Calculated properties

Formula & Space group & Case & Functional & Remark & Result & experiment \\
\hline
Hf$_4$NbC$_5$ & #87 & - & hybrid DFT (HSE06) & - & density of states within about 0.2 eV of the Fermi energy 0.150 states/eV per atom & - \\
ZrPt$_2$S$_2$Se$_4$ & #8 & freestanding sheet, 2-layer & optB88-vdW & - & m$_e$* 0.58 mₑ & - \\
Mg2LaPt & Cmcm & (010) surface, 5.2 Å film & hybrid DFT (HSE06) & - & electron work function 2.74 eV & - \\
LaPt$_4$Zn & #65 & Li incorporated on the Zn sublattice (LiZn), 1 out of 6 & OFR2 & - & density of states within about 0.4 eV of the Fermi energy 0.433 states/eV per atom & - \\
CaTi$_2$O$_4$ & #63 & - & HISS & - & volume 10.6 Å³/atom & volume = 10.87 Å³/atom (diffraction) \\
MnBiO4 & Cmmm & (010) surface, 10.1 Å film & r2SCAN+rVV10 & doubtful: it includes the strain energy of another functional's geometry & surface energy γ 0.91 J/m² & - \\
ZrTi$_2$Fe$_3$ & #123 & (110)-oriented surface, thickness t = 4.2 Å & DFT (r2SCAN) & doubtful & surface energy γ 1.90 J/m² & - \\
Ga$_3$Al$_3$P$_4$Sb$_2$ & #8 & neutral Sb on the P site (SbP) (site 3 of 4), supercell of 36 atoms & DFT (r2SCAN) & - & calculated max. energy gap near E$_F$ 1.134 eV; calculated electronic gap between occupied and empty levels 1.134 eV & - \\